lead tin oxide PbSn3O4, Cu_Pb in a sheet, 1 in 4 by DFT-PBEsol (remark: doubtful) => ionization potential 4.54 eV
tin platinum sulfide SnPtS4 in #12, 2D sheet, 3 layers by DFT (LDA) => ionization potential 6.14 eV
calcium zinc phosphide CaZn2P2 in #164, (11-20) face, 8.0 Å film by WC => ionization potential 4.20 eV; vs experimental value: CaZn2P2 (P-3m1): ionisation energy 5 eV (powder, photoelectron yield spectroscopy)
ordered AlAs0.8Sb0.2 in #160, (11-20) face, 8.2 Å film by revPBE+D3(BJ) => ionization potential 5.17 eV
ordered InSe0.5S0.5 in #164, 2D sheet, 2 layers by PBE+D2 => ionization potential 5.97 eV
InGaPAs in Cm, (010) surface, 8.2 Å film by DFT-r2SCAN => ionization potential 5.42 eV
ordered WTe1.25Se0.75, 2D sheet by HSE06@PBE (remark: doubtful) => ionization potential 4.74 eV
Hg2SeTe in R3m, (11-20) surface, 6.9 Å film by RPBE => ionization potential 4.92 eV
Cd2Zn3S3Te2 in #160, (11-20) face, 6.3 Å film by DFT-PBE => ionization potential 5.51 eV
Ga3NAs2 in #156, (11-20) face, 7.4 Å film by DFT-PBE => ionization potential 5.01 eV
LiBC5 in #38, (010) face, 11.5 Å film by DFT-r2SCAN => ionization potential 5.33 eV
ordered GaSe0.5S0.5 in #156, 2D sheet, 3 layers by HSE06@PBE (remark: doubtful) => ionization potential 6.32 eV
YZnAsO in P4/nmm, (100) surface, 5.9 Å film by DFT-PBE => ionization potential 3.51 eV
Ca3S2Se in #187, (11-20) face, 4.0 Å film by r2SCAN+rVV10 => ionization potential 5.49 eV
MgZnO2 in P3m1, (11-20) surface, 9.8 Å film by PBEsol+U => ionization potential 5.96 eV
ordered PbS0.5Se0.5 in #166, (11-20) face, 4.3 Å film by DFT (LDA) => ionization potential 4.94 eV